1. LiAgTe (Cmme): rSCAN hole mass (harmonic mean over directions) 0.541 m_e
2. Y2Rh6BC (Fm-3m): MACE-MPA-0 (machine-learned potential) lowest optical phonon at the zone centre (negative if imaginary) 93.66 cm⁻¹
3. K2BaSrI6 (C2/m): PET-OMat-S (machine-learned potential) volume 48 Å³ per atom
4. TiMo3S6Te2 (P3m1), (0001) biaxial strain, ε∥ = +3%, ε⊥ = 0: DFT-r2SCAN density of states within about 0.4 eV of the Fermi level 0.226 states/eV per atom
5. Na2YScSe4 (P2/m): DFT-r2SCAN volume 24 Å³ per atom
6. RhAuSn2 (P-3m1), at the lattice parameters of NiAuSn2: DFT-HSE06 computed band gap 0.0 eV
7. Ag4Se3 (I41/amd): DFT-HSE06 energy of formation 0.0 eV per atom
8. B2Ga4As3Sb3 (P3m1): DFT-PBEsol bulk modulus 67 GPa
9. PtZnSi (F-43m): DFT (LDA) volume 16 Å³ per atom
10. Mg2Zn3O5 (I4/mmm), +3% biaxial strain in the (001) plane, other dimensions held: DFT-r2SCAN mean distance to the nearest neighbour 2.118 Å, shortest distance from Zn to its first shell of neighbours 2.118 Å, longest distance from Zn to its first shell of neighbours 2.189 Å
11. NaCdP (F-43m): LC-ωPBE computed band gap 5.4 eV
12. Ta2Zr2VN5 (P-6m2), at the lattice parameters of Ta2Nb2VN5: DFT-PBEsol resistivity from phonons at 300 K (in the basal plane) 21.46 μΩ cm, resistivity from phonons at 300 K (along c) 81.83 μΩ cm, electron-phonon coupling constant λ 0.325, electrons' mean free path at 300 K 6.418 nm
13. Na2InI3 (Immm): DFT-r2SCAN volume 37 Å³ per atom
14. Mg2Hg5Se2Te5 (R3m): DFT-r2SCAN computed band gap 0.0 eV
15. SrZnGa (Imm2): DFT-r2SCAN lattice constant a 4.628 Å, lattice constant b 7.664 Å, lattice constant c 7.955 Å, density 5.244 g/cm³, mean distance to the nearest neighbour 2.850 Å
16. La4Se3SAt4 (Cm): PET-MAD-S 1.6+D3(BJ) (machine-learned potential) bulk modulus 19 GPa
17. B4N2PAs (R3m), under uniaxial strain of +2.4% in the [11-20] direction: DFT-PBEsol computed band gap 0.0 eV
18. AgCuSn (I4mm): HSEsol density of states within about 0.2 eV of the Fermi level 0.232 states/eV per atom
19. Na2CdSnTe4 (I-4): DFT-HSE06 lattice constant a 7.180 Å, lattice constant c 11.99 Å, density 4.230 g/cm³, mean distance to the nearest neighbour 2.855 Å, mean distance from Na to its 4 nearest neighbours 3.117 Å
20. Rb2HCl (P4/mmm): DFT-HSE06 (remark: doubtful: it includes the strain energy of another functional's geometry) energy of mixing from RbCl and RbH in the Fm-3m structure 25.75 meV/atom
21. YZr2Ni2 (I4/mmm): DFT-r2SCAN (remark: without LO-TO splitting) top optical phonon 261 cm⁻¹
22. Zn2GeO4 (zinc orthogermanate) (Imma), at the lattice parameters of Zn2ZrO4: DFT-r2SCAN (remark: without LO-TO splitting) top optical phonon 597 cm⁻¹ [experimental value: unstrained Zn2GeO4 (R-3): highest zone-centre phonon 802 cm⁻¹ (micro-Raman)]
23. SrCaSn (F-43m): DFT (LDA) (remark: without LO-TO splitting) top optical phonon 150 cm⁻¹
24. Ba2CaWO6 (barium calcium tungsten oxide) (C2/m), uniaxial ε_[001] = +2%, ε⊥ = 0: DFT-r2SCAN (remark: without LO-TO splitting) top optical phonon 812 cm⁻¹ [experimental value: unstrained Ba2CaWO6 (I4/m): highest zone-centre phonon 834 cm⁻¹ (powder, Raman)]